Crystal & Symmetry & System & Functional & Static ε_r & observed \\
\hline
Ba2LaNbO6 & No. 12 & +2% uniaxial strain along [010], other dimensions held & DFT (PBEsol) & 69.9 & unstrained Ba2LaNbO6 (C2/m): static permittivity = 45 (Hakki-Coleman resonator) \\
K2PtS2 & Cmc21 & at 1 GPa & DFT (PBEsol) & 8.7 & - \\
BSiPN4 & R3 & +4.5% biaxial strain in the (10-10) plane & DFT (r2SCAN) & 6.6 & - \\
SrInClBr2 & P21/m & -2.4% biaxial strain in the (001) plane & DFT (r2SCAN) & 10.3 & - \\
AgBeNaSe4Si & No. 82 & -1.6% uniaxial strain along [110] & DFT (r2SCAN) & 8.8 & - \\
Ga2O3 & No. 62 & - & DFT (PBEsol) & 8.6 & Ga2O3 (C2/m): static permittivity = 10 (approximate) \\
O4Zn2Zr & No. 74 & - & DFT (r2SCAN) & 18.2 & - \\
CdS4Zn3 & No. 160 & - & DFT (r2SCAN) & 8.8 & - \\
BeMg2S4Zn & No. 160 & - & DFT (PBEsol) & 8.0 & - \\
YWN3 & Cmcm & - & DFT (PBEsol) & 18.7 & - \\
Rb2Na2SeTe & P4mm & on the lattice of Cs2Na2SeTe & DFT (PBEsol) & 10.9 & - \\
BaSr2Zn3O6 & C2 & at 4.5 GPa & DFT (PBEsol) & 13.1 & - \\